Simulation summary

## Lu2S3 (Pnma)
HSE06 results
calculated band gap: 1.48 eV
experimental value: Lu2S3 (corundum, R-3c): band gap 3.18 eV

## Ba5Nb2O10 (C2221)
HSE06 results
calculated band gap: 4.28 eV

## LaNiIn4 (Cmcm)
r2SCAN results
calculated band gap: 0.00 eV

## chalcopyrite magnesium silicon arsenide
r2SCAN results
calculated band gap: 1.52 eV
experimental value: band gap 1.83 eV

## ilmenite potassium metaantimonate
HSE06+D3 results
calculated band gap: 4.91 eV

## NaBiO₃ (sodium metabismuthate) (R3c)
r²SCAN+U results
calculated band gap: 0.79 eV
experimental value: NaBiO3 (R-3): band gap 2.53 eV

## L12 Pd₃Ti (Pm3̄m)
r2SCAN results
calculated band gap: 0.00 eV

## TaK₂SbO₆ (Fm3̄m)
r2SCAN results
calculated band gap: 3.30 eV

## CaBiHgO3 (P-3m1)
r²SCAN+rVV10 results
calculated band gap: 0.05 eV

## AgSb3P12 (Pnma)
HSE06 results
calculated band gap: 0.72 eV

## Sn₃Pt₂IrDy₃ (P6̄2m)
r2SCAN results
remark: 4f levels left out
calculated band gap: 0.00 eV

## Y₂W₃O₁₂ (yttrium tungstate) (R32)
HSE06 results
calculated band gap: 6.11 eV